First-principles data

* PbP2O6F2 (P-3): r²SCAN+D3(BJ) formation enthalpy -2.17 eV atom⁻¹
* MoNi3 (Pmmn), +2.4% biaxial strain parallel to (010): HSE06 electronic DOS in a window of about ±0.2 eV centered on the Fermi energy 0.420 states/eV per atom, E(ε) − E(0) 18.39 meV/atom, mean in-plane stress σ∥ (positive = tensile) 10.24 GPa
* USAs (P4/nmm): GGA-PBEsol average volume per atom 19.1 Å³/atom [experiment: volume = 20.18 Å³/atom (diffraction)]
* Ba2Ca2PBiS (I4mm): HSE06 formation enthalpy -1.39 eV atom⁻¹
* MgSnF6 (R-3): HSE06 (remark: doubtful: two programs disagree under PBEsol) Poisson's ratio νH in the Hill approximation -0.034
* AlPS2Se2 (P1): HSE06 polycrystalline transverse sound velocity 2.240 km/s, elastic Debye temperature θD 251.8 K
* AlGa2 (I4/mmm): r²SCAN+SOC average volume per atom 17.0 Å³/atom
* B5PAs2Sb2 (I-4m2): HSE06 calculated energy band gap 1.19 eV
* PdGeS (Pca21), +0.75% biaxial strain parallel to (010): optPBE-vdW reflectivity at 589 nm 56.54 %, refractive index n (λ = 589 nm) 4.276, k at 589 nm 3.394, refractive index n (λ = 193 nm) 1.401, k at 193 nm 1.518
* CdSnO3 (R-3), using the MgSnO3 cell parameters: PET-MAD-S 1.6 (machine-learned potential) GH 53.44 GPa, Young's modulus (Voigt–Reuss–Hill average) 149.7 GPa, c11 417.6 GPa, c12 292.7 GPa, c13 204.3 GPa, c33 230.1 GPa
* Nb3Rh (Cmcm): GGA-PBEsol electronic DOS in a window of about ±0.2 eV centered on the Fermi energy 0.712 states/eV per atom, GH 76.11 GPa, Young's modulus (Voigt–Reuss–Hill average) 204.1 GPa, Poisson's ratio νH in the Hill approximation 0.341, aggregate compressional wave velocity VP 5.708 km/s, polycrystalline transverse sound velocity 2.805 km/s
* In7AlSb8 (Pmm2), uniaxial strain ε = -1.5% along [001]: r²SCAN (remark: doubtful: the cell's symmetry or starting geometry may have kept it from a lower structure) cell length a 5.743 Å, unit cell dimension b 5.977 Å, c 12.69 Å, mean distance to the closest neighbouring atom 2.990 Å, minimum distance from In to its nearest neighbors 2.996 Å, largest In–ligand distance in the first coordination shell 3.759 Å
* InScZnO4 (R3m), +2% biaxial strain in (0001), no Poisson relaxation: r²SCAN mean distance to the closest neighbouring atom 2.061 Å, minimum distance from Zn to its nearest neighbors 1.989 Å, largest Zn–ligand distance in the first coordination shell 2.075 Å
* Mn4CoPtNi4 (P4/m), +3% biaxial strain in (001), no Poisson relaxation: GGA-PBEsol (remark: not the ground state) mean distance to the closest neighbouring atom 2.500 Å, minimum distance from Co to its nearest neighbors 2.497 Å, largest Co–ligand distance in the first coordination shell 2.544 Å
* Rb3NaAu2Sb2 (Pm): r²SCAN electron band mass 0.35 m₀
* Al2GeSe (I-42d), -1.6% biaxial strain in the (001) plane: SevenNet-0 (machine-learned potential) E(ε) − E(0) 2.380 meV/atom, mean in-plane stress σ∥ (positive = tensile) -1.002 GPa